Simulation summary

* KOH (P21/c, monoclinic): HSEsol computed minimum direct band gap 5.64 eV
* VMg2BiO6 (Pnma, orthorhombic): HSEsol computed minimum direct band gap 4.60 eV
* NaCl-type KI: GGA-PBE computed minimum direct band gap 3.85 eV [measured: band gap 6.0 eV (rocksalt)]
* ZnBaP2O7 (P-1, triclinic): r²SCAN0 computed minimum direct band gap 7.76 eV
* WAg2O4 (Pnn2, orthorhombic), HSE06-optimized structure: DD-r²SCANH with spin-orbit coupling computed minimum direct band gap 3.96 eV [measured: optical gap 3.22 eV (at an unstated temperature, on a commercial sample)]
* parascandolaite (MgKF3): r²SCAN-L computed minimum direct band gap 8.12 eV
* rock-salt SrS (Fm-3m, cubic), geometry optimized at the r²SCAN+rVV10 level: r²SCANh computed minimum direct band gap 3.99 eV [measured: smallest direct gap 4.83 eV (NaCl structure, 2 K, at X)]
* half-Heusler SnNiTi: optB88-vdW computed minimum direct band gap 1.16 eV
* Bi4Pd3Ce3 (I-43d, cubic): GGA-PBE computed minimum direct band gap 0.14 eV
* antifluorite Li2Se (Fm-3m, cubic): r²SCANh computed minimum direct band gap 4.63 eV
* BiSeI (Pnma, orthorhombic), geometry optimized at the r²SCAN+rVV10 level: DD-RSH-CAM with spin-orbit coupling computed minimum direct band gap 1.63 eV [measured: BiSeI (Pnma): smallest direct gap 1.39 eV (film, room-temperature photoluminescence peak)]
* Nb3Se5Cl7 (P21/m, monoclinic), geometry optimized at the r²SCAN+rVV10 level: CAM-B3LYP computed minimum direct band gap 4.95 eV [measured: band gap 1.49 eV (monoclinic, 300 K)]